Calculated properties

DFT-PBE gives CdSnO3 in Cm ((100) biaxial strain, ε = +2%) a calculated smallest direct gap of 0.256 eV. Experiment gives unstrained CdSnO3 (Pnma) a band gap of 3.0 eV (powder).

GW (G0W0@PBEsol) gives galena (PbS) (+0.8% axial strain in the [001] direction) a calculated smallest direct gap of 0.773 eV. When unstrained PbS (rocksalt, Fm-3m) is measured, the smallest direct gap is 0.41 eV (300 K, direct).

DFT-PBEsol predicts that La4O4SSe in P2/m ((001) biaxial strain, ε = +1.2%) has a calculated smallest direct gap of 2.687 eV.

HSE06@PBE gives CsRbFCl in P4mm (+1% axial strain in the [110] direction) a calculated smallest direct gap of 6.266 eV.

PBE0@PBE gives In2GaAlO6 in Cm ((001) biaxial strain, ε = +2%) a calculated smallest direct gap of 3.909 eV.

HSE03 gives TiSiO4 in Cmmm a calculated smallest direct gap of 2.311 eV.

HSE06@PBE predicts that a nanosheet of YInSe2Cl2 (same cell size and shape as YInTe2Cl2) has a calculated smallest direct gap of 3.266 eV.

PBE0@PBE gives Na4SSe in P4/mmm ((001) biaxial strain, ε = +2%) a calculated smallest direct gap of 3.795 eV.

HSEsol predicts that Na4LiBr5 in I4/mmm (+1% axial strain in the [001] direction) has a calculated smallest direct gap of 5.114 eV.

r²SCAN+D3(BJ) gives senarmontite (Sb2O3) (under biaxial strain of +1% in the (001) plane, other dimensions fixed) a calculated smallest direct gap of 3.691 eV. As measured, unstrained Sb2O3 (Pccn) has a band gap of 3.32 eV (powder, UV-Vis diffuse reflectance).

DFT-r2SCAN gives AgNO3 in R3m a calculated smallest direct gap of 2.600 eV.

AM05 gives YLuSi2O7 in C2/m ((100) biaxial strain, ε = -0.5%) a calculated smallest direct gap of 4.905 eV.